MnCo6Pt (P4/mmm), ε_biax = +0.75% in the (100) plane; GGA-PBE; total magnetic moment per atom 1.3 μB per atom
omega-Nb; RPBE; avg. Fermi velocity vF 4.433 10⁵ m/s
Cd4SiS6 (Cc); PBE+D4; me* 0.19 m0
BaSrHf2O6 (P4/mmm); GLLB-SC; calculated direct band gap 6.890 eV
RbCoGaF6 (Imma); r²SCAN; calculated k-mesh bandgap (can be wider than the actual bandgap, values under 0.1 eV given as 0) 1.78 eV
wurtzite MgSe; PBEsol+D3(BJ); calculated band gap 2.7 eV [measured: MgSe (zincblende, F-43m): band gap = 4.0 eV]
Fe2P-type Pd2Ge, ε_biax = +4.5% in the (10-10) plane; GGA-PBE; calculated band gap 0.0 eV
anti-CdCl2-type Cs2O, ε_biax = +2% in the (0001) plane; WC; atomic volume 37 Å³/atom [measured: unstrained Cs2O (R-3m): volume = 33.10 Å³/atom (diffraction)]
ordered Si0.5Ge0.4Sn0.1 (R3m), ε_biax = -0.8% in the (0001) plane; PET-OMAD-S (machine-learned potential); strain energy 1.329 meV/atom; average in-plane stress (tensile positive) -1.216 GPa
CeYNi6B4 (P6/mmm); MACE-MPA-0 (machine-learned potential); softest optical mode frequency at q = 0 (negative if unstable) -48.69 cm-1
GeZr2O6 (I4/mmm); GGA-PBE; E_f -2.5 eV atom⁻¹
MnFeNi6 (P4/mmm); LDA; atomic volume 10 Å³/atom
orthorhombic TiNiSi (Pnma), +3% biaxial strain in the (100) plane; LDA; calculated band gap 0.0 eV
Hf3Zr2N5 (I4/mmm), +6.75% shear strain between [100] and [001]; GGA-PBEsol; avg. NN distance rNN 2.241 angstrom; minimum first-shell coordination distance d_min of Hf 2.229 angstrom; maximum first-shell Hf–neighbour separation r_max 2.258 angstrom
ordered Zr0.5Ti0.5O2 (Cmmm), strained +1.5% in shear between [100] and [010]; rigid-ion Morse (force field); softest optical mode frequency at q = 0 (negative if unstable) 179.4 cm-1
YLuScAlO6 (R3), in the unit cell of LuInScAlO6; WC; hole eff. mass (directional harmonic avg.) 1.880 m0
Lu3Pt2PdBi3 (Imm2); PET-OMat-S (machine-learned potential); bulk elastic modulus 88 GPa
TiCoNiSi6 (I4mm), under uniaxial strain of +1.5% in the [100] direction; GGA-PBE; strain energy 1.232 meV/atom; uniaxial normal stress (compression negative) 2.061 GPa
CaF2-type NiSi2, under uniaxial strain of +3.6% in the [001] direction; GFN1-xTB (tight binding); atomic volume 15 Å³/atom [measured: unstrained NiSi2 (Fm-3m): volume = 13.17 Å³/atom (diffraction)]
ScPb2TaO6 (Pmm2), under uniaxial strain of -1% in the [100] direction; r²SCAN; strain energy 0.998 meV/atom; uniaxial normal stress (compression negative) -2.239 GPa
WPI (P-6m2), under 8 GPa pressure; GGA-PBE; average DOS within approximately ±0.2 eV of the Fermi level 0.431 states/eV per atom
ordered W0.75Mo0.25Se2 (Imm2), under uniaxial strain of -3% in the [001] direction; rVV10 (remark: doubtful); me* 0.54 m0
Ca2PI (R-3m); PBE+D3(BJ); me* 0.43 m0
ordered Ge0.5Si0.5O2 (P2_1), +1.5% strain along [100], no Poisson relaxation; HSEsol; calculated direct band gap 6.433 eV